First-principles data

Formula, Symmetry, Case, Method, Calculated VBM–CBM gap [eV], lab value
SnGe3Si2N8, Pm, -, DFT-PBE, 1.95, -
MgZnCl4, -, sheet, DFT-HSE06, 6.29, -
scandium gallium nitride (Sc5GaN6), P3m1, keeping the In5GaN6 lattice, AM05, 2.24, -
VO, I-4m2, on the lattice of FeO, r2SCAN+rVV10, 0.00, -
V6CN5, P2/m, (001) in-plane biaxial strain of +1%, DFT-r2SCAN, 0.00, -
ScHf2Nb intermetallic, Pmm2, (001) in-plane biaxial strain of -2%, DFT-PBE, 0.00, -
GaBP2, P-4m2, -, B3LYP, 1.68, -
MoWS2Se2, P3m1, -, DFT-PBE, 0.62, "MoWS2Se2 (alloy, P63/mmc): optical gap = 1.74 eV (nanostructure, UV-Vis absorbance)"
RbAgSe, F-43m, -, PBE0, 1.81, -
InSc3O6, Cm, -, DFT-PBE, 3.57, -
MnFe2CoNi8 intermetallic, Pmm2, "under biaxial strain of +1.6% in the (010) plane, other dimensions fixed", DFT-PBEsol, 0.00, -
ordered Cu2Sb0.5As0.5, P4mm, [100] axis strained uniaxially by +1%, AM05, 0.00, -